Computed values

According to r2SCAN, CoIr2(110) surface (I4/mmm, tetragonal) (9.4 Å film) has a vacuum work function of 5.24 eV. At the r2SCAN level, Ba substituting for La (14-fold site) in La3GaAl3 (P-1) (1 in 12) (remark: doubtful: the cells may differ in a second way, such as a distortion that only some of them made, so their differences needn't come from the stated change) shows an a-axis length of 4.509 Å, a cell length b of 6.340 Å, a cell parameter along the c axis of 14.50 Å, an average of the 14 shortest interatomic distances from the doping site of 3.585 Å and a per-atom volume change ΔV/V0 of 4.309 %. According to MACE-MPA-0+D3(BJ) (machine-learned potential), the point defect V_O^× (next to 3 Zr) in O3PbZr (P2_1/c, monoclinic) (40-atom cell, from the pure elements) has a formation enthalpy of 5.51 eV. At the PBEsol+SOC level, a neutral S vacancy in BaZnS2O8 (P-3) (36-atom cell) shows a total spin magnetic moment of the cell of 6 μB, a maximum local spin moment of 1.214 μB and a largest orbital moment magnitude on any atom of 0.002 μB. According to PBEsol, Hg2OSeTl4 (P2/m, monoclinic) has an a-axis length of 7.098 Å, a cell length b of 3.918 Å, a cell parameter along the c axis of 8.064 Å, a D_calc of 10.10 g/cm^3, an average nearest-neighbour interatomic distance of 2.797 Å and a Se–neighbour distance averaged over the 6 closest atoms of 2.957 Å. At the HISS level, Ti substituting for V in a sheet of V2CdBr6 (1 in 10) shows a calculated largest gap near EF of 3.648 eV, a calculated highest occupied to lowest unoccupied eigenvalue gap of 3.648 eV, a total spin magnetic moment of the cell of 29 μB and a maximum local spin moment of 2.758 μB. At the r2SCAN level, GeNbSi2Ta2Ti3 (Amm2, orthorhombic) shows an average volume per atom of 15.9 Å³ per atom. According to WC, a (11-20) thin film of AlBaCu2 (about 13 Å thick (on the ordered crystal's own axes)) (remark: doubtful) has a DOS near EF (about ±0.2 eV) of 0.759 states/eV per atom. At the r2SCAN level, orthorhombic GdMnO3(100) surface (11.1 Å film) (remark: not the ground state) shows a calculated band gap Eg of 0.17 eV. In the lab, GdMnO3 (Pnma) shows an optical gap of 1.2 eV (roughly, taken as an indirect gap, at an unstated temperature, from a Tauc plot of absorption, on a sol-gel sample). According to HLE16, Cl2FrK(11-20) surface (R-3m, rhombohedral) (4.7 Å film) has an ionization potential of 7.02 eV. According to PBEsol, CsSe2TeTl(010) surface (C2/m, monoclinic) (8.1 Å film) has an ionization potential of 3.90 eV. According to PBEsol, Co8Fe3Ir3 (Cmmm, orthorhombic) has an average volume per atom of 11.4 Å³ per atom. According to HSE06, a neutral Sn-on-La antisite (site 1 of 2) in La8Sn5Te (I-4) (28-atom cell) has a DOS near EF (about ±0.4 eV) of 0.553 states/eV per atom. At the PBEsol level, the point defect Mg_Li^× (next to 4 Li and 4 Si) in Li2MgSi (F-43m, cubic) (64-atom cell, from the pure elements) (remark: doubtful) shows a formation enthalpy of 0.58 eV. According to HSEsol, Hf4ZrS5Se5 (P3m1) has a calculated largest gap near EF of 0.887 eV and a calculated highest occupied to lowest unoccupied eigenvalue gap of 0.887 eV. According to MACE-MPA-0 (machine-learned potential), ordered Hf0.5Ti1.5Mn (P4/mmm, tetragonal) has an average volume per atom of 15.3 Å³ per atom. According to PBEsol, C3Hf2V2(001) surface (C2/m, monoclinic) (5.0 Å film) has an average nearest-neighbour interatomic distance of 2.045 Å, a distance between the top and bottom atomic planes of the slab of 3.224 Å and a minimum atomic pair distance r_min of 1.923 Å. At the r2SCAN level, ordered Ba0.5Sr0.5Zn (R3m, rhombohedral) shows an a-axis length of 4.594 Å and a cell parameter along the c axis of 24.41 Å. According to rVV10, an isolated sheet of FeMnS2 (P-4m2, tetragonal) (2 layers) (remark: doubtful) has a total magnetic moment per atom of 0.25 μB per atom. According to PBEsol, CuSe2 (P6_3/mmc, hexagonal) has a DOS near EF (about ±0.2 eV) of 0.503 states/eV per atom. According to SCAN, Sc6AsP2Sb2Bi (C2/m) (remark: doubtful: it includes the strain energy of another functional's geometry) has an enthalpy of mixing ΔH_mix from the C2/m end members Sc6As3Sb2Bi and Sc6P3Sb2Bi of 3.546 meV atom⁻¹. At the N12 level, the point defect Al_Ge (site 1 of 3) in Ge4Nb3Ti3 (C2, monoclinic) (1 in 12) (remark: doubtful: it includes the strain energy of another functional's geometry) shows a ΔE_sub of 1.11 eV. According to HSE06, the point defect Fe_Al (next to 8 Al and 4 W) in Al10CuPtW4 (I4/mmm, tetragonal) (5% Fe) has a DOS near EF (about ±0.4 eV) of 0.200 states/eV per atom, a spin polarisation of the electronic states near the Fermi level of -30.46 %, a total spin magnetic moment of the cell of 5.781 μB and a maximum local spin moment of 3.419 μB. According to r2SCAN+D3(BJ), the point defect S_O in AgCNO (P2_1/m, monoclinic) (1 in 8) (remark: doubtful) has an a-axis length of 3.950 Å. At the PET-MAD-S 1.6 (machine-learned potential) level, TiSbTe (Immm) (remark: without LO-TO splitting) shows a maximum zone-center phonon frequency (no LO-TO splitting) of 269 cm-1. At the vdW-DF-cx level, Sc3Au4 (I4/mmm) shows a calculated band gap Eg of 0.00 eV. According to HSE06, AlCrF6(11-20) surface (R-3, rhombohedral) (9.9 Å film) has a maximum local spin moment of 2.573 μB. At the HSE06 level, BeSiTe4Tl2(100) surface (I-42m, tetragonal) (4.2 Å film) shows a surface energy of 0.19 J/m2. According to MS0, the point defect Al_Mg (next to 4 Ag and 2 Mg) in Ag2Mg3Sr2 (C2/m, monoclinic) (1 in 12) (remark: doubtful: it includes the strain energy of another functional's geometry) has a ΔE_sub of -0.07 eV. At the DD-r2SCANH level, the point defect Hf_Po in Cs2I6Po (Fm-3m, cubic) (1 in 4) shows a calculated largest gap near EF of 2.912 eV and a calculated highest occupied to lowest unoccupied eigenvalue gap of 2.912 eV. At the HSE06 level, Au3Cd2Cu10La6Sn9 (C2, monoclinic) (close pair) (remark: doubtful: it includes the strain energy of another functional's geometry) shows an E(pair) − E(isolated defects) of -0.123 eV. According to PBEsol, Hg6SSe4Te (Cm, monoclinic) has a formation energy per atom of -0.17 eV atom⁻¹.